## GaYN2 in P3m1, trigonal, at 3 GPa
HSE06 results
calculated minimum direct band gap: 2.128 eV

## ReWO6 in P4/mmm, tetragonal, started as P4/mmm
r²SCAN results
remark: doubtful: it includes the strain energy of another functional's geometry
E_form: -2.02 eV/atom

## BN in P-6m2, hexagonal
r²SCAN results
remark: doubtful
directionally averaged hole effective mass (harmonic mean): 0.950 m_0

## ScZnInO4 in R3m
PBEsol results
E_form: -2.23 eV/atom

## Al2O3 in R-3, rhombohedral, -1.5% biaxial strain in the (0001) plane
mBJ results
calculated bandgap energy: 7.79 eV
experimental value: unstrained Al2O3 (R-3c): band gap 9.6 eV (XPS valence edge plus core-level electron energy loss onset)

## TiSnPb2O6 in Amm2, orthorhombic
r²SCAN results
remark: doubtful
directionally averaged hole effective mass (harmonic mean): 0.667 m_0

## Y3In4N7 in C2/m
r²SCAN results
electron band mass: 0.18 m_0

## Hf2S3O in P21, monoclinic, -2.4% biaxial strain in the (100) plane
PBE results
largest O–ligand distance in the first coordination shell: 2.111 Å
out-of-plane strain ε_⊥ for the (100) orientation: 2.700 %

## Ni4Pt3Fe5 in Pm, monoclinic
MACE-MPA-0 (machine-learned potential) results
cell volume per atom: 12.8 A^3/atom

## NiCoSi4 in P4/mmm, tetragonal, -0.8% uniaxial strain along [100]
GFN1-xTB (tight binding) results
cell volume per atom: 14.2 A^3/atom

## Al2GaAs3 in P3m1, trigonal, +1.6% uniaxial strain along [1-100], other dimensions held
LDA results
directionally averaged hole effective mass (harmonic mean): 0.164 m_0
E_strained − E_unstrained: 2.451 meV per atom
axial stress under uniaxial loading (tensile positive): 2.183 GPa

## Ag2Li in P6/mmm, hexagonal
PET-OMat-S (machine-learned potential) results
E_form: -0.10 eV/atom

## ordered Cd0.8Zn0.2S in Imm2, orthorhombic
PBE results
remark: doubtful
relative permittivity ε_r (electronic contribution, averaged over directions): 6.201

## SbNbSe4, 2D sheet, +3% biaxial strain in its plane
PET-OMat-S (machine-learned potential) results
E_strained − E_unstrained: 14.99 meV per atom
mean in-plane 2D stress (positive = tensile): 1.757 N/m

## In6PAs5 in P3m1, trigonal, -2.4% biaxial strain in the (0001) plane
r²SCAN results
out-of-plane strain ε_⊥ for the (0001) orientation: 1.447 %

## Al2Zr5C3 in R-3m, rhombohedral, -1% biaxial strain in the (0001) plane
PBEsol results
electronic density of states near the Fermi level (within about 0.2 eV): 0.294 states/eV per atom
E_strained − E_unstrained: 3.435 meV per atom
mean in-plane normal stress in the tension-positive convention: -3.450 GPa

## Sn2BiNbO6 in Amm2
PBEsol results
remark: without LO-TO splitting
highest phonon wavenumber at q = 0 (without LO–TO splitting): 780 cm^-1

## CdCl2-type CdBr2 in R-3m, rhombohedral
optB88-vdW results
elastic stiffness constant C33: 26.46 GPa
elastic stiffness constant C44: 6.25 GPa
Poisson's ratio (Voigt–Reuss–Hill average): 0.303

## Mn2SbPb in P-6m2, hexagonal
PET-OMat-S (machine-learned potential) results
Voigt–Reuss–Hill shear modulus: 29.93 GPa
E_Hill: 75.82 GPa
elastic stiffness constant C11: 86.02 GPa
elastic stiffness constant C12: 46.90 GPa
elastic stiffness constant C13: 36.11 GPa
elastic stiffness constant C33: 78.91 GPa

## Al10NbW in P312, trigonal
SevenNet-l3i5 (machine-learned potential) results
elastic stiffness constant C44: 43.15 GPa

## NiS in Fm-3m, -0.5% biaxial strain in the (001) plane
revPBE results
cell volume per atom: 13.3 A^3/atom
experimental value: unstrained NiS (R3m): volume 13.96 Å³/atom (diffraction)

## galena (PbS)
LAK results
cell volume per atom: 28.4 A^3/atom
experimental value: volume 26.15 Å³/atom (diffraction)

## GeCdZn4O6 in Cm, monoclinic
r²SCAN results
calculated bandgap energy: 1.02 eV

## ordered Mg0.5Zn0.5Se in P3m1, trigonal, -1.6% biaxial strain in the (0001) plane
HSE06@PBE results
calculated minimum direct band gap: 2.696 eV